Q: What does optB88-vdW give for HfTe2 (P-3m1) (remark: without LO-TO splitting)?
A: The top zone-centre optical mode is 172 cm-1.

Task: estimate the DFT-PBE result for ordered Sn0.5Ge0.5O2 (Pnc2) (remark: without LO-TO splitting).
Answer: top zone-centre optical mode 717 cm-1

Task: estimate the DFT-PBE result for CaHCl (P4/nmm) (at the lattice parameters of SrHCl) (remark: without LO-TO splitting).
Answer: top zone-centre optical mode 888 cm-1

Task: estimate the PET-OMat-S (machine-learned potential) result for the Co-Ag-Sn compound Co3Ag3Sn2 (Pmm2) (remark: without LO-TO splitting).
Answer: top zone-centre optical mode 190 cm-1

Task: estimate the SevenNet-0 (machine-learned potential) result for Ga (Cmce) (-0.5% biaxial strain in the (100) plane) (remark: doubtful: it relaxed to a cell whose proportions differ from the given one's by over 8%; without LO-TO splitting).
Answer: top zone-centre optical mode 185 cm-1
Experiment gives unstrained Ga (Cmce) a highest zone-centre phonon of 246 cm⁻¹ (Raman scattering).

Q: What does SevenNet-0 (machine-learned potential) give for L12 TiPt3 (remark: without LO-TO splitting)?
A: The top zone-centre optical mode is 130 cm-1.

Q: What does PET-OMAD-S (machine-learned potential) give for In3Al2N4Sb (Cm) (remark: without LO-TO splitting)?
A: The top zone-centre optical mode is 673 cm-1.

Q: What does DFT-r2SCAN give for Cd2PbSSe2 (I-4m2) (remark: without LO-TO splitting)?
A: The top zone-centre optical mode is 245 cm-1.

Task: estimate the PET-OMat-S (machine-learned potential) result for the Pt-Co-Ni compound Pt2CoNi (I-4m2) (remark: without LO-TO splitting).
Answer: top zone-centre optical mode 200 cm-1

Q: What does DFT-PBEsol give for BaCdPF (P4/nmm) (remark: without LO-TO splitting)?
A: The top zone-centre optical mode is 291 cm-1.

Q: What does PET-MAD-S 1.6 (machine-learned potential) give for Na2Be2AsSb (P-6m2) (remark: without LO-TO splitting)?
A: The top zone-centre optical mode is 604 cm-1.

Q: What does MACE-MPA-0 (machine-learned potential) give for A15 Cr3Ge (remark: without LO-TO splitting)?
A: The top zone-centre optical mode is 292 cm-1.

Task: estimate the PET-OMAD-S (machine-learned potential) result for InAl5N3P3 (P3m1) (remark: without LO-TO splitting).
Answer: top zone-centre optical mode 672 cm-1

Q: What does DFT-PBE give for Tl5Sb4Bi (I-4m2) (remark: without LO-TO splitting)?
A: The top zone-centre optical mode is 129 cm-1.

Q: What does PET-MAD-S 1.6 (machine-learned potential) give for Ga2AlAsSb2 (Imm2) (remark: without LO-TO splitting)?
A: The top zone-centre optical mode is 344 cm-1.

Task: estimate the DFT-PBE result for cubic WO3 (+2% biaxial strain in (110), no Poisson relaxation) (remark: without LO-TO splitting).
Answer: top zone-centre optical mode 541 cm-1